Ca6Sn2Ge [P-62m, #189], (11-21) facet, top layer half a plane of Sn, then CaGe
functional: DFT (r2SCAN)
electron work function: 3.41 eV

SrMg2InGe [I4mm, #107], (001) facet, top layer half a plane of Sr, then In
functional: DFT (r2SCAN)
electron work function: 3.05 eV

CaNi5Ge3 [P4/mbm], (001) surface, ending in Ge over 2 Ni
functional: DFT (r2SCAN)
electron work function: 4.57 eV

delta3-MoN, (0001) facet, top layer half a plane of N, then 4 Mo
functional: DFT (r2SCAN)
electron work function: 5.31 eV
measured: MoN (phase not stated): work function = 5.33 eV (capacitor top electrode material)

Eu5Pb3 [I4/mcm], (110) surface, ending in half a plane of Eu2Pb2 over 2 Eu
functional: DFT (r2SCAN)
electron work function: 3.51 eV

fcc Ca [Fm-3m], (111) surface, ending in Ca over Ca
functional: DFT (r2SCAN)
electron work function: 3.06 eV
measured: Ca (Fm-3m): work function = 2.87 eV

Sc4SiTe3 [P2/c, #13], (10-1) facet, top layer Sc, then Sc2SiTe3
functional: DFT (r2SCAN)
electron work function: 3.53 eV

La2Rh6B [Fm-3m, #225], (100) facet, top layer Rh4B, then La2Rh2
functional: DFT (r2SCAN)
electron work function: 5.09 eV

DyAuAl [Pnma, #62], (101) facet, top layer Dy2Au, then Al
functional: DFT (r2SCAN)
electron work function: 3.23 eV

PrSn2 [Cmmm, #65], (010) facet, top layer Sn, then Pr
functional: DFT (r2SCAN)
electron work function: 3.46 eV

Sc6Sn2O [Fm-3m, #225], (100) facet, top layer Sc2Sn2, then Sc4O
functional: DFT (r2SCAN)
electron work function: 3.47 eV

Cu2AlS3 [Imm2], (010) surface, ending in CuS over AlS
functional: DFT (r2SCAN)
electron work function: 5.84 eV

Pd5GaAs [P4/mmm, #123], (001) facet, top layer As, then 2 Pd
functional: DFT (r2SCAN)
electron work function: 5.02 eV

Sr2Mn3Bi2O2 [I4/mmm, #139], (001) facet, top layer Sr, then MnO2
functional: DFT (r2SCAN)
electron work function: 2.71 eV

Mg3MnNi2 [Fd-3m, #227], (100) facet, top layer 2 Mn, then 2 Ni
functional: DFT (r2SCAN)
electron work function: 3.94 eV

LiSi2B [P42/nmc, #137], (001) facet, top layer Li, then Si
functional: DFT (r2SCAN)
electron work function: 3.76 eV